Calculated properties

ordered Ge0.5Sn0.5O2 in Pmmm | PET-MAD-S 1.6 (machine-learned potential) | volume: 10.8 Å³ per atom
Hf2TiO6 in C2/m | LDA+U | volume: 13.2 Å³ per atom
PtRh4Ti5 in P4/mmm | PBEsol | volume: 14.7 Å³ per atom
NbCo2Cu in Fm-3m, +0.75% biaxial strain in the (001) plane | SCAN | volume: 12.1 Å³ per atom
V2Pt3Zn in P4/mmm, +1.5% uniaxial strain along [001] | LDA | volume: 13.6 Å³ per atom
MoPt3Cu2 in P4/mmm | HSE06 | volume: 14.0 Å³ per atom
BaS3 in Aea2 | PET-OMat-S+D3(BJ) (machine-learned potential) | volume: 28.0 Å³ per atom [experiment: BaS3 (P21212): volume 24.16 Å³/atom (diffraction)]
Cu2HgSnSe2Te2 in Fmm2, -1% uniaxial strain along [010] | HSE06 | volume: 27.5 Å³ per atom
InVO4 in Cmcm | r2SCAN+D3(BJ)-ATM | volume: 13.4 Å³ per atom [experiment: volume 13.53 Å³/atom (diffraction)]
zinc-blende ZnSe in F-43m, +1.5% uniaxial strain along [001] | Stillinger-Weber (force field) | volume: 22.9 Å³ per atom [experiment: unstrained ZnSe (F-43m): volume 22.55 Å³/atom (diffraction)]
Na2AgCuTe2 in P-6m2 | PET-MAD-S 1.6+D3(BJ) (machine-learned potential) | volume: 24.3 Å³ per atom
ordered Mg0.25Hg0.5Zn0.25Se in R3m, +0.8% uniaxial strain along [0001] | r2SCAN | volume: 27.0 Å³ per atom
VCo3Te4 in P-43m | rSCAN | volume: 22.2 Å³ per atom
Na2GeBr3Cl in Amm2 | PET-OMat-S (machine-learned potential) | volume: 30.0 Å³ per atom
K2AcLaS4 in P2/m | PBEsol | volume: 29.2 Å³ per atom
Sr2MgWO6 in P-1 | PET-OMAD-S (machine-learned potential) | volume: 12.3 Å³ per atom